Formula, Space group, Case, Functional, Remark, Result, observed
AgBa4Rh2, "I-42d, no. 122", -, r2SCAN+SOC, -, density of states within about 0.4 eV of the Fermi energy 0.485 states/eV per atom, -
Hf2Ni3CuAl2, P3m1, -, WC, -, density of states within about 0.4 eV of the Fermi energy 0.523 states/eV per atom, -
Se4Ti3(110) surface, "C2/m, no. 12", film thickness 6.7 Å, optB88-vdW, -, calculated E_g 0.00 eV, "bulk Se4Ti3 (C2/m): band gap 0 eV (metallic, no gap)"
GaNbO4, Pnc2, "(110) surface, 8.5 Å film", LAK, -, electron affinity (EA) 4.82 eV, -
mercury tungstate, "C2/c, no. 15", -, r2SCAN+rVV10, -, calculated largest spacing between adjacent energy levels near the Fermi level 2.698 eV; calculated HOMO-LUMO gap 2.698 eV, -
FeGaAl, I4mm, "(100) surface, 12.1 Å film", PBEsol, -, calculated E_g 0.00 eV, -
PtS2Se2Ta, "Cm, no. 8", "sheet, 3 monolayers", r2SCAN+D3(BJ), -, density of states within about 0.2 eV of the Fermi energy 0.582 states/eV per atom, -
Mn3NiTa2, "P63/mmc, no. 194", -, MACE-MPA-0 (machine-learned potential), -, c44 68.43 GPa; highest zone-center phonon frequency of the computed cell 299.9 1/cm; ν_VRH 0.346; isotropic aggregate V_P 5.066 km s⁻¹; transverse sound velocity v_t of the polycrystalline aggregate 2.459 km s⁻¹; θ_D^el 349.9 K, -
scheelite-type yttrium orthovanadate, -, "neutral vacancy on the O sublattice (v(O)), 24-atom supercell, referenced to the pure elements", PBEsol, -, energy of formation 5.39 eV, -
AlAu5Mg4, "P4/mmm, no. 123", -, r2SCAN, -, density of states within about 0.2 eV of the Fermi energy 0.234 states/eV per atom, -
In2Ti2O7, C2/m, -, PBEsol, -, calculated E_g^dir 3.195 eV, -
RhPt3, R-3m, "(11-20) surface, 6.9 Å film", r2SCAN+SOC, doubtful: it includes the strain energy of another functional's geometry, surface energy per unit area 2.16 J/m^2, -
MnS6TiZr2, "R3, no. 146", "Cd incorporated on the Mn sublattice (Cd(Mn)), substitution level 1/4", HSE06, doubtful, total spin magnetic moment of the cell 9.003 μB; largest local magnetic moment (spin contribution) 4.314 μB, -
wurtzite-derived beryllium silicon nitride, -, "Se incorporated on the Be sublattice (Se(Be)), substitution level 1/8", HISS, -, calculated largest spacing between adjacent energy levels near the Fermi level 3.460 eV; calculated HOMO-LUMO gap 3.460 eV, -
Al2Ni3Zn(110) surface, "P4/mmm, no. 123", film thickness 6.1 Å, r2SCAN, -, work function φ 4.84 eV, -
Ag3Te2(001) surface, "P-421m, no. 113", film thickness 5.1 Å, HSE06, doubtful: it includes the strain energy of another functional's geometry, surface energy per unit area 0.23 J/m^2, -
Sn2Se3, R-3c, "(10-11) surface, 8.7 Å film", vdW-DF2, -, density of states within about 0.2 eV of the Fermi energy 0.600 states/eV per atom, -
NiPd3, -, "(0001) film, ca. 9 Å thick", PBEsol, -, density of states within about 0.2 eV of the Fermi energy 1.925 states/eV per atom; spin polarization near E_F -61.64 %; largest local magnetic moment (spin contribution) 0.915 μB, -
Cr3V2W(100) surface, "Cmmm, no. 65", film thickness 4.1 Å, rMS-RPBEl, -, density of states within about 0.2 eV of the Fermi energy 1.408 states/eV per atom, -
manganese aluminum, "Pm-3m, no. 221", -, PBEsol, -, density of states within about 0.4 eV of the Fermi energy 0.975 states/eV per atom; spin polarization near E_F -76.43 %; largest local magnetic moment (spin contribution) 1.847 μB, "MnAl (τ, P4/mmm): ordered moment 1.94 μB (for Mn)"
Rb2KNb3O9, P3m1, -, HSE06, doubtful, directionally averaged hole effective mass (harmonic mean) 1.722 mₑ, -
LaO8Sr2Y, "Cm, no. 8", -, optB88-vdW, -, V/N 15.5 Å3/atom, -
Hf5Ru6Sn, Immm, "neutral B interstitial, 24-atom cell", HSE06, -, density of states within about 0.4 eV of the Fermi energy 0.201 states/eV per atom, -
AlBInP3, "P3m1, no. 156", -, PBEsol, -, lowest optical phonon frequency at Γ (imaginary shown as negative) 59.23 1/cm, -